Simulation summary

| Crystal | Space group | System | experimental value | Functional | Remark | Result |
|---|---|---|---|---|---|---|
| Si₃Ge₂Sn | No. 44 | under uniaxial strain of -2.4% in the [100] direction | - | PBE | - | strain energy E_s 5.387 meV/atom; applied uniaxial stress (σ > 0 for tension) -3.037 GPa |
| SrHfSb2Se2 | P4mm | - | - | WC | - | formation enthalpy -0.96 eV per atom |
| zinc-blende aluminum antimonide | - | in the unit cell of GaSb | unstrained AlSb (F-43m): bulk modulus = 58.2 GPa | vdW-DF2 | - | compression modulus 35 GPa |
| TiNbGe₂Si₂ | No. 5 | under uniaxial strain of +1% in the [100] direction | - | LDA (VWN) | - | theoretical energy band gap 0.00 eV |
| rutile platinum(IV) oxide | - | - | a = 4.485, c = 3.13 Å (powder); PtO2 (P-3m1): density = 10.2 g/cm³ | PBEsol | - | unit-cell edge length a 4.520 Å; unit-cell parameter c 3.201 Å; mass per unit volume 11.53 g cm⁻³; average nearest-neighbor distance 1.979 Å |
| Au₃La | No. 123 | - | - | PBEsol | - | formation enthalpy -0.43 eV per atom |
| InGa₃O₆ | No. 8 | under uniaxial strain of +0.75% in the [010] direction | - | SevenNet-0 (machine-learned potential) | - | volume 11.9 Å³/atom |
| ScAl3O6 | P-3m1 | -3% biaxial strain in the (0001) plane | - | PBEsol | - | lowest optical-branch frequency at the BZ center (negative for an imaginary mode) 137.3 cm⁻¹; average electronic part of the relative permittivity 3.658; long-wavelength index of refraction (isotropic average) 1.913; n_e − n_o -0.071 |
| Sr₂HfRuO₆ | No. 87 | in the unit cell of Sr₂TiRuO₆ | - | PBE | - | theoretical energy band gap 0.00 eV |
| InScO₃ | No. 167 | - | - | PBEsol | - | lowest optical-branch frequency at the BZ center (negative for an imaginary mode) -155.2 cm⁻¹ |
| In₃AlP₂As₂ | No. 6 | - | - | PET-OMat-S (machine-learned potential) | - | formation enthalpy -0.28 eV per atom |
| HfZrSi₄ | No. 22 | - | - | PBE | - | mass per unit volume 6.436 g cm⁻³; average nearest-neighbor distance 2.651 Å; unit-cell edge length a 5.086 Å; b lattice parameter 8.663 Å; unit-cell parameter c 8.948 Å; mean bond length between the Zr site and its 10 nearest neighbours 2.829 Å |
| ZnSnCd₂O₄ | No. 107 | - | - | rev-vdW-DF2 | - | formation enthalpy -1.03 eV per atom |
| wurtzite InSb | P63mc | - | InSb (F-43m): shear modulus = 22.1 GPa (isotropic average of measured elastic constants); InSb (zincblende, F-43m): Young's modulus = 61.9 GPa (isotropic polycrystal average) | PBE | - | G_Hill 18.69 GPa; Young's modulus (Voigt–Reuss–Hill average) 47.93 GPa; energy relative to zinc blende 10.44 meV/atom |
| In3AlO6 | R3 | - | - | r2SCAN | - | volume 11.5 Å³/atom |
| CaFe₄Sb₁₂ | No. 204 | - | - | PBEsol | - | formation enthalpy -0.22 eV per atom |
| Hf₂ZrGeO₈ | No. 3 | - | - | SCAN | - | conduction-band effective mass 1.11 m0 |
| GeSb₂SeTe₃ | - | sheet, uniaxial strain ε_xx = -0.5%, x ∥ shortest lattice vector | - | PBEsol | doubtful: the gap is so narrow that the bands may be inverted | conduction-band effective mass 0.10 m0 |
| SnO₂ (stannic oxide) | No. 154 | - | SnO2 (P42/mnm): shear modulus = 98 GPa (polycrystal, 293 K), Young's modulus = 230 GPa (typical, dense ceramic) | PET-OMat-S (machine-learned potential) | - | G_Hill 7.44 GPa; Young's modulus (Voigt–Reuss–Hill average) 18.99 GPa; C11 19.15 GPa; C12 9.10 GPa; C13 8.28 GPa; C33 43.99 GPa |
| HfTaC₂ | No. 123 | - | - | rSCAN | doubtful: it includes the strain energy of another functional's geometry | formation enthalpy -0.97 eV per atom |
| Hf₂Zr₃O₁₀ | No. 166 | uniaxially strained by -3% along [0001], zero transverse strain | - | PBE | - | average nearest-neighbor distance 2.157 Å; shortest Hf–neighbor distance in the first coordination shell 2.139 Å; longest Hf–neighbour distance in the first coordination sphere 2.191 Å |
| Mg4N | Pm-3m | - | - | r2SCAN | doubtful: it includes the strain energy of another functional's geometry | formation enthalpy -0.26 eV per atom |
| YSc₂InN₄ | No. 47 | (100) in-plane biaxial strain of +2% | - | PBEsol | - | unit-cell edge length a 3.245 Å; b lattice parameter 4.765 Å; unit-cell parameter c 6.597 Å; mass per unit volume 5.693 g cm⁻³; average nearest-neighbor distance 2.303 Å; shortest N–neighbor distance in the first coordination shell 2.287 Å |
| TiSn₃O₈ | No. 71 | - | - | PBE | - | lowest optical-branch frequency at the BZ center (negative for an imaginary mode) 98.91 cm⁻¹; average electronic part of the relative permittivity 5.232 |